{"formula": "tetragonal Cr2N2VW", "sg": "P4mm, no. 99", "xc": "PET-OMat-S (machine-learned potential)", "isotropic shear modulus μ (Hill approximation) [GPa]": 155.3, "Hill Young's modulus E_H [GPa]": 396.5, "c11 [GPa]": 497.1, "c12 [GPa]": 283.1, "c13 [GPa]": 145.8, "c33 [GPa]": 528.6}
{"formula": "monoclinic CoF6FeNa2", "sg": "C2/m, no. 12", "xc": "CHGNet 0.3.0 (machine-learned potential)", "isotropic shear modulus μ (Hill approximation) [GPa]": 8.78, "Hill Young's modulus E_H [GPa]": 24.59, "Poisson's ratio from the Hill-averaged bulk and shear moduli": 0.400, "speed of sound (longitudinal, polycrystalline) [km/s]": 3.760, "polycrystalline transverse sound velocity [km/s]": 1.534, "elastic-constant Debye temperature T_D [K]": 224.4}
{"formula": "trigonal AlGaIn2Sb4", "sg": "P3m1, no. 156", "xc": "PET-OMAD-S (machine-learned potential)", "isotropic shear modulus μ (Hill approximation) [GPa]": 21.76, "Hill Young's modulus E_H [GPa]": 56.17, "c11 [GPa]": 73.50, "c12 [GPa]": 32.38, "c13 [GPa]": 25.43, "c33 [GPa]": 89.64}
{"formula": "Co4Ag", "sg": "C2", "xc": "EAM (force field)", "isotropic shear modulus μ (Hill approximation) [GPa]": 46.60, "Hill Young's modulus E_H [GPa]": 127.6, "Poisson's ratio from the Hill-averaged bulk and shear moduli": 0.369, "speed of sound (longitudinal, polycrystalline) [km/s]": 4.945, "polycrystalline transverse sound velocity [km/s]": 2.255, "elastic-constant Debye temperature T_D [K]": 326.5}
{"formula": "trigonal MoN2W", "sg": "P-3m1, no. 164", "xc": "PET-OMat-S (machine-learned potential)", "isotropic shear modulus μ (Hill approximation) [GPa]": 220.9, "Hill Young's modulus E_H [GPa]": 547.8, "c11 [GPa]": 566.1, "c12 [GPa]": 224.7, "c13 [GPa]": 216.5, "c33 [GPa]": 731.8}
{"formula": "cubic Ge5Si3", "sg": "P-43m, no. 215", "xc": "MACE-MPA-0 (machine-learned potential)", "isotropic shear modulus μ (Hill approximation) [GPa]": 43.35, "Hill Young's modulus E_H [GPa]": 109.3, "c11 [GPa]": 117.2, "c12 [GPa]": 55.80, "c44 [GPa]": 54.63, "Poisson's ratio from the Hill-averaged bulk and shear moduli": 0.261}
{"formula": "orthorhombic BiIO2Sr", "sg": "Cmcm, no. 63", "xc": "GGA-PBEsol", "isotropic shear modulus μ (Hill approximation) [GPa]": 22.95, "Hill Young's modulus E_H [GPa]": 58.11, "Poisson's ratio from the Hill-averaged bulk and shear moduli": 0.266, "speed of sound (longitudinal, polycrystalline) [km/s]": 3.271, "polycrystalline transverse sound velocity [km/s]": 1.847}
{"formula": "Sc3Y2N5", "sg": "I4/mmm", "xc": "GGA-PBEsol", "isotropic shear modulus μ (Hill approximation) [GPa]": 141.9, "Hill Young's modulus E_H [GPa]": 340.3, "c11 [GPa]": 376.5, "c12 [GPa]": 92.86, "c13 [GPa]": 92.70, "c33 [GPa]": 385.1}
{"formula": "alpha-cristobalite silicon dioxide", "sg": "P41212, no. 92", "measured": "shear modulus 39.1 GPa (low cristobalite), Young's modulus 65.17 GPa (α-cristobalite, 298 K, isotropic aggregate average from single-crystal elastic constants), Poisson's ratio -0.166 (low cristobalite); SiO2 (amorphous): transverse speed of sound 3740 m/s (fused quartz, hypersonic, 12.2 GHz, Brillouin scattering); SiO2 (amorphous, fused quartz): longitudinal speed of sound 5.96 km/s (isotropic glass)", "xc": "Vashishta (force field)", "isotropic shear modulus μ (Hill approximation) [GPa]": 25.36, "Hill Young's modulus E_H [GPa]": 55.84, "total-energy difference E − E_P3221 [meV atom⁻¹]": 1.17, "Poisson's ratio from the Hill-averaged bulk and shear moduli": 0.101, "speed of sound (longitudinal, polycrystalline) [km/s]": 4.824, "polycrystalline transverse sound velocity [km/s]": 3.214}
{"formula": "gold (Au)", "measured": "shear modulus 28 GPa (hard), Young's modulus 78 GPa (293 K), C11 186 GPa (fcc, single crystal, 298 K), C12 157 GPa (fcc, single crystal, 298 K), C44 42 GPa (cubic, single crystal, 296.5 K), Poisson's ratio 0.42", "xc": "EAM (force field)", "isotropic shear modulus μ (Hill approximation) [GPa]": 27.53, "Hill Young's modulus E_H [GPa]": 78.29, "c11 [GPa]": 186.5, "c12 [GPa]": 157.5, "c44 [GPa]": 42.20, "Poisson's ratio from the Hill-averaged bulk and shear moduli": 0.422}
{"formula": "orthorhombic CdHgSSe", "sg": "Pmm2, no. 25", "xc": "MACE-MPA-0 (machine-learned potential)", "isotropic shear modulus μ (Hill approximation) [GPa]": 13.11, "Hill Young's modulus E_H [GPa]": 35.73, "Poisson's ratio from the Hill-averaged bulk and shear moduli": 0.363, "speed of sound (longitudinal, polycrystalline) [km/s]": 3.146, "polycrystalline transverse sound velocity [km/s]": 1.461, "elastic-constant Debye temperature T_D [K]": 160.1}
{"formula": "cubic CdCl8Li6", "sg": "Fm-3m, no. 225", "xc": "MACE-MPA-0 (machine-learned potential)", "isotropic shear modulus μ (Hill approximation) [GPa]": 17.86, "Hill Young's modulus E_H [GPa]": 45.15, "c11 [GPa]": 49.64, "c12 [GPa]": 23.07, "c44 [GPa]": 21.77, "Poisson's ratio from the Hill-averaged bulk and shear moduli": 0.264}
{"formula": "hexagonal AgAuSb2Sr2", "sg": "P-6m2, no. 187", "xc": "PET-OMat-S (machine-learned potential)", "isotropic shear modulus μ (Hill approximation) [GPa]": 24.94, "Hill Young's modulus E_H [GPa]": 63.11, "c11 [GPa]": 107.2, "c12 [GPa]": 43.56, "c13 [GPa]": 22.71, "c33 [GPa]": 49.67}
{"formula": "Pb5S2Se3", "sg": "C2/m", "xc": "MACE-MPA-0 (machine-learned potential)", "isotropic shear modulus μ (Hill approximation) [GPa]": 22.48, "Hill Young's modulus E_H [GPa]": 57.94, "Poisson's ratio from the Hill-averaged bulk and shear moduli": 0.288, "speed of sound (longitudinal, polycrystalline) [km/s]": 3.145, "polycrystalline transverse sound velocity [km/s]": 1.715, "elastic-constant Debye temperature T_D [K]": 185.3}
{"formula": "orthorhombic CoGeNiSi", "sg": "Pmn21, no. 31", "xc": "SevenNet-0 (machine-learned potential)", "isotropic shear modulus μ (Hill approximation) [GPa]": 40.45, "Hill Young's modulus E_H [GPa]": 112.0, "Poisson's ratio from the Hill-averaged bulk and shear moduli": 0.385, "speed of sound (longitudinal, polycrystalline) [km/s]": 5.482, "polycrystalline transverse sound velocity [km/s]": 2.371, "elastic-constant Debye temperature T_D [K]": 342.7}
{"formula": "Mg2PBr", "sg": "R3m", "case": "on the lattice of Mg2PI", "xc": "vdW-DF-cx", "isotropic shear modulus μ (Hill approximation) [GPa]": 7.10, "Hill Young's modulus E_H [GPa]": 17.64, "c11 [GPa]": 53.98, "c12 [GPa]": 26.90, "c13 [GPa]": 2.42}